DFT results

crystal; space group; system; method; volume [Å^3/atom]; experimental value
hexagonal Ag2PbSnO4; P-6m2; at 9 gigapascals; r²SCAN; 15.5; -
Sc2PtCoGa4; Amm2; -; MACE-MPA-0 (machine-learned potential); 16.3; -
CH7N7O4; Pc; -; r2SCAN+D3(BJ); 8.9; volume = 9.59 Å³/atom (293 K, diffraction)
orthorhombic LaGeNO2; Pmma; -; GGA-PBEsol; 11.4; -
orthorhombic Cu12Ga3Ge; Fmm2; biaxially strained by +0.5% in the (100) plane; r²SCAN; 12.3; -
GeSnSTe; R3m; -; r²SCAN; 26.8; -
monoclinic In3Ga4SbAs6; Cm; -; r²SCAN; 25.9; -
rhombohedral In4Al3P5As2; R3m; at 6 gigapascals; r²SCAN; 22.4; -
rock salt indium phosphide; Fm-3m; -; HSE; 20.5; InP (F-43m): volume = 25.27 Å³/atom (diffraction)
trigonal SrMgHg2In2; P-3m1; -; r²SCAN; 26.2; -
orthorhombic TiBi2; Pnma; -; GGA-PBEsol; 24.0; -
trigonal Sr3PbHf2O9; P-3m1; -; SCAN; 14.2; -
post-aragonite calcium carbonate; -; at 4 gigapascals; r²SCAN; 10.0; CaCO3 (R-3c) at ambient pressure: volume = 12.20 Å³/atom (diffraction)
B2 PdCu; Pm-3m; -; r²SCAN; 13.2; volume = 13.34 Å³/atom (diffraction)
tetragonal Ag5Al2; I4/mmm; -; r²SCAN; 16.5; -
orthorhombic Ni2In; Pnma; -; r²SCAN; 13.5; Ni2In (P63/mmc): volume = 13.56 Å³/atom (diffraction)